{"formula": "AlSb", "sg": "F-43m", "xc": "PBEsol", "average volume per atom [Å³ per atom]": 29, "lab value": "volume 28.86 Å³/atom (diffraction)"}
{"formula": "zinc-blende AlP", "xc": "PBE+D3", "directionally averaged hole effective mass (harmonic mean) [m₀]": 0.349}
{"formula": "B3 LiCl", "xc": "PBE", "static dielectric constant κ": 5, "lab value": "LiCl (Fm-3m): static permittivity 11.1"}
{"formula": "ZnS", "sg": "P63mc", "case": "+0.8% equibiaxial strain in (0001)", "xc": "PET-MAD-S 1.6+D3(BJ) (machine-learned potential)", "E_strain [meV atom⁻¹]": 1.200, "⟨σ∥⟩ (tension positive) [GPa]": 1.236}